BLYP predicts that orthorhombic Bi1 Cu6 Sb1 Te8 (Amm2, #38) (remark: doubtful: it includes the strain energy of another functional's geometry) has a heat of formation of 0.07 eV per atom. BEEF-vdW gives a neutral Cu vacancy in Rh3CuAl4 (Pmmm) (32-atom cell, from the pure elements) a formation energy of 0.49 eV. HSE06 hybrid DFT predicts that a (001) surface slab of Bi4 Pt2 Rh1 (slab thickness of about 12 Å, indexed in the ordered cell, Bi atoms nearest the surface replaced with Sb) has a calculated bandgap of 0.00 eV. DFT (PBEsol) gives orthorhombic As1 Cu2 S1 Se2 (010) (Cmc21, #36) (3.7 Å slab) (remark: doubtful) an electronic DOS in a window of about ±0.2 eV centered on the Fermi energy of 0.464 states/eV per atom. DFT (PBEsol) predicts that Mn replacing Zn in tetragonal ordered Cd0.5Zn0.5Te (P-4m2, #115) (1 out of 8) has an energy of substitution of 0.92 eV. r2SCAN meta-GGA predicts that Fe substituting for Ru (next to 4 Al and 4 Ti) in Ti3Ru4Al (Pmmm) (1 in 16) has an energy of substitution of 1.40 eV. WC gives the (100) surface of La2Mn2O3Se2 (I4/mmm) (4.0 Å film) (remark: not the ground state) an IP of 4.16 eV. optB86b-vdW predicts that neutral Li on the Ca site (8-fold site) in monoclinic Ca3 Li4 N6 Si2 (C2/m, #12) (30-atom supercell) (remark: doubtful) has a net magnetic moment of the simulation cell (spin only) of 0.362 μB and a highest spin magnetic moment among all atomic sites of 0.026 μB. DFT-LDA gives tetragonal Au4 Ca1 Pt2 (I4/mmm, #139) an electronic DOS in a window of about ±0.4 eV centered on the Fermi energy of 0.443 states/eV per atom. rVV10 gives trigonal Pt2 Se3 Te3 Ti1 (P3m1, #156) an electronic DOS in a window of about ±0.4 eV centered on the Fermi energy of 0.510 states/eV per atom, a spin polarization near the Fermi level of 27.71 % and a highest spin magnetic moment among all atomic sites of 0.383 μB. OFR2 gives vanadium replacing Mo in hexagonal C1 Ga2 Mo2 (P63/mmc, #194) (V doping level: 25%) an electronic DOS in a window of about ±0.4 eV centered on the Fermi energy of 0.473 states/eV per atom. DFT-LDA gives monoclinic Ir3 Se2 Te4 (110) (C2/m, #12) (3.9 Å slab) a work function φ of 4.83 eV. DFT-LDA predicts that Se replacing I (next to 2 I) in triclinic Cl8 I3 Sb1 (P-1, #2) (Se doping level: 16.7%) has a net magnetic moment of the simulation cell (spin only) of 0.990 μB and a highest spin magnetic moment among all atomic sites of 0.160 μB. HSE06 hybrid DFT gives Br replacing I (next to 6 Ca) in hexagonal Ca1 I1 N1 Sr1 (P-6m2, #187) (1 out of 8) a calculated widest band gap in the vicinity of the Fermi level of 3.057 eV and a calculated energy separation between the highest filled and lowest empty states of 3.057 eV. r2SCAN meta-GGA predicts that orthorhombic Al1 La12 Lu2 O4 Y1 (Pmm2, #25) has a density of 6.705 g/cm3, a mean nearest-neighbor separation of 2.770 angstrom, a unit-cell edge length a of 5.122 angstrom, a cell length b of 7.283 angstrom, a unit-cell edge length c of 14.58 angstrom and a mean nearest-neighbour (NN) distance of yttrium for a coordination number of 12 of 3.662 angstrom. PBEsol+DMFT gives tetragonal Ga1 Mn3 Pt12 (P4/mmm, #123) a largest lasting magnetic moment of any d shell in the paramagnetic regime of 3.881 μB and a maximum equal-time d-shell moment of 3.996 μB. DFT (PBEsol) gives Mg3NiO4 (Cmmm) a calculated widest band gap in the vicinity of the Fermi level of 1.015 eV and a calculated energy separation between the highest filled and lowest empty states of 1.015 eV. PET-MAD-S 1.6 (machine-learned potential) gives tetragonal Sb2 Sn1 Zn2 (I4cm, #108) a lowest Γ-point phonon frequency excluding acoustic modes (imaginary reported as negative) of -50.09 1/cm. DFT (PBEsol) gives trigonal mercury telluride (P3221, #154) a calculated widest band gap in the vicinity of the Fermi level of 0.405 eV and a calculated energy separation between the highest filled and lowest empty states of 0.405 eV. In the lab, HgTe (F-43m) shows a band gap of 0 eV (a semimetal, at an unstated temperature). r2SCAN meta-GGA predicts that Se substituting for Cl in Cs2HfF4Cl2 (C2/m) (1 in 8) has a net magnetic moment of the simulation cell (spin only) of 1 μB and a highest spin magnetic moment among all atomic sites of 0.671 μB. HSE12s+SOC gives a (001) surface slab of Lu2 O5 Zr1 (slab thickness of about 11 Å, indexed in the ordered cell, Lu atoms nearest the surface replaced with La) an IP of 3.96 eV. DFT (PBEsol) gives orthorhombic Fe1 Mo1 Ti6 (Fmmm, #69) an electronic DOS in a window of about ±0.4 eV centered on the Fermi energy of 1.403 states/eV per atom. r2SCAN meta-GGA gives the (001) surface of SrCa3Rh (P-1) (14.1 Å film) a work function φ of 2.62 eV. r2SCAN meta-GGA predicts that a neutral Ta vacancy in Ti5TaAl2C4 (P-3m1) (48-atom cell) has an electronic DOS in a window of about ±0.4 eV centered on the Fermi energy of 0.264 states/eV per atom.